Simulation summary

Within revPBE, alpha-GeTe [R3m, No. 160] is found to have an orientation-averaged shear modulus G of 19.4 GPa, a Young's modulus of a randomly oriented polycrystal of 46.5 GPa, an aggregate Poisson's ratio of 0.202, a c11 of 77.7 GPa, a c12 of 16.2 GPa and a c13 of 14.1 GPa. Experiment gives it a shear modulus of 20 GPa (resonant ultrasound spectroscopy at room temperature), a Young's modulus of 50.9 GPa (resonant ultrasound spectroscopy at room temperature) and a Poisson's ratio of 0.27 (resonant ultrasound spectroscopy at room temperature).